At the r2SCAN level, a neutral tantalum vacancy (VTa) in Ir1 Ru1 Sc1 Ta1 (space group F-43m) (32-atom supercell) shows a mean outward shift of the defect site's first shell of neighbours of 0.123 Å and a largest shift of a host atom of 0.150 Å. According to MACE-MPA-0 (machine-learned potential), Fe2Ge (space group I4/mmm) has a bulk modulus of 157 GPa. At the r²SCAN+D3(BJ)-ATM level, phosphorus incorporated on the sulfur sublattice (PS) (site 2 of 3) in S6 Ti1 Zr2 (space group P-3m1) (site fraction 1/24) (remark: doubtful: the moment doesn't fit the electron count, so bands are partly filled on this k-mesh) shows a theoretical gap between filled and empty levels of 0.000 eV. According to optB88-vdW, a neutral Ge vacancy in SrRuGe3 (space group P63/mmc) (30-atom cell) (remark: doubtful: the average over energy may be far from the value at the Fermi level itself, and can even change the other way) has a density of states within about 0.4 eV of the Fermi level of 0.402 states/eV per atom. According to r²SCAN+D3(BJ)-ATM, Ag2 Si1 Te3(010) surface (space group Cc) (13.3 Å thick film) has a surface energy of 0.37 J/m2. At the HSE06 level, bismuth incorporated on the sulfur sublattice (BiS) (site 2 of 3) in S4 Si1 Sr2 (space group P2_1/m) (site fraction 1/16) shows a theoretical widest gap near the Fermi level of 1.324 eV, a theoretical gap between filled and empty levels of 1.200 eV, a net spin moment of the cell of 1 μB and a largest spin moment on one atom of 0.278 μB. As measured, undoped S4 Si1 Sr2 (monoclinic P21/m) has a band gap of 4.35 eV (powder, diffuse reflectance). According to MACE-MPA-0 (machine-learned potential), disilicon carbide (Si2C) (space group P2/m) has a formation energy of 0.20 eV/atom. According to PBEsol, Ir1 Ru1 (space group P-6m2) has a formation energy of -0.01 eV/atom. At the r²SCAN+rVV10 level, YCu4Zn2 (space group I4/mmm) shows a density of states within about 0.4 eV of the Fermi level of 0.400 states/eV per atom. At the HISS level, Cu1 P4(010) surface (space group P2_1/c) (9.7 Å thick film) shows a theoretical band gap of 0.00 eV. According to r2SCAN, Ge1 Mg6 O8 (space group Fm-3m) has a formation energy of -2.77 eV/atom. According to HISS, Pb3 S2 Se4 Sn3(10-10) surface (space group P-3m1) (10.9 Å thick film) has a theoretical smallest direct gap of 0.963 eV. According to PBEsol, Hg2 S4 Si1 (space group I-42m) (remark: without LO-TO splitting) has a highest zone-center phonon of 514 cm-1. According to r2SCAN, Y8C3NSe4 (space group R-3m) has a formation energy of -1.60 eV/atom. At the EAM (force field) level, FePt2Ni (space group I-4m2) shows a volume of 12.7 Å³/atom. At the r2SCAN level, the (110) surface of TaW5Mo4 (space group P4/mmm) (6.7 Å film) shows a theoretical band gap of 0.00 eV. At the HSE06 level, the (101) surface of HfPdZn4 (space group P4/mmm) (11.5 Å film) shows a theoretical band gap of 0.00 eV. At the r2SCAN level, the (100) surface of Ni3Cu (space group Imm2) (6.1 Å film) shows a surface energy of 2.33 J/m2. According to PBEsol, the (100) surface of barium zinc oxysulfide (BaZnOS) (space group Pca2_1) (12.5 Å thick film) has a surface energy of 0.41 J/m2. According to HSE06, Br2 Cl2 I2 Rb2 Te1 (space group C2/m) has a formation energy of -1.13 eV/atom. At the BLYP level, Cu substituting for Ti in Ti2Rh (space group I4/mmm) (1 in 18) (remark: doubtful: it includes the strain energy of another functional's geometry) shows a substitution energy of 1.28 eV. At the r²SCAN+rVV10 level, ruthenium incorporated on the iron sublattice (RuFe) (site 2 of 4) in Fe4 Mn1 Ni1 Pt4 (space group P4mm) (25% Ru substitution) (remark: not the ground state) shows a density of states within about 0.4 eV of the Fermi level of 0.732 states/eV per atom, a spin polarisation near the Fermi level of -22.47 %, a net spin moment of the cell of 15.99 μB and a largest spin moment on one atom of 3.829 μB. At the HSEsol level, a neutral oxygen interstitial (O_i) in ordered ScTe0.25Se0.75 (space group Pmmm) (32-atom supercell) (remark: doubtful: the average over energy may be far from the value at the Fermi level itself, and can even change the other way) shows a density of states within about 0.4 eV of the Fermi level of 0.471 states/eV per atom. According to r2SCAN, Cu1 Ni1 Si2 Y1(100) surface (space group I-4m2) (9.8 Å thick film) has a surface energy of 1.88 J/m2. According to PBEsol, Cr1 Mo8(110) surface (space group I4/mmm) (13.1 Å thick film) has a surface energy of 3.09 J/m2. At the HSE06 level, the (100) surface of SrCaCr2O8 (space group I-4m2) (3.7 Å film) shows a mean distance to the nearest neighbour of 1.758 Å, a distance between the film's outermost nuclei of 2.541 Å and a shortest distance between two atoms of 1.601 Å. According to HSE06, Bi1 O3 Y1(0001) surface (space group R-3) (4.9 Å thick film) has a mean distance to the nearest neighbour of 2.056 Å, a distance between the film's outermost nuclei of 4.058 Å and a shortest distance between two atoms of 2.042 Å. According to PBEsol, C1 N2 Zr8(001) surface (space group C2/m) (9.7 Å thick film) has a surface energy of 1.67 J/m2. According to LDA, Ni1 Ru3 Si3 Zr2 (space group Amm2) has a density of states within about 0.4 eV of the Fermi level of 0.623 states/eV per atom. At the r2SCAN level, a neutral oxygen vacancy (VO) (6-fold site) in Ni1 O6 Sr2 Ta1 (space group I4/m) (40-atom supercell) shows a density of states within about 0.4 eV of the Fermi level of 0.125 states/eV per atom, a spin polarisation near the Fermi level of 78.11 %, a net spin moment of the cell of 6 μB and a largest spin moment on one atom of 1.409 μB. At the r2SCAN level, Zr6MoAg (space group C2/m) shows a density of states within about 0.2 eV of the Fermi level of 0.997 states/eV per atom. At the r²SCAN+rVV10 level, gallium incorporated on the platinum sublattice (GaPt) in fluorite-type platinum dialuminide (space group Fm-3m) (site fraction 1/16) shows a density of states within about 0.4 eV of the Fermi level of 0.352 states/eV per atom.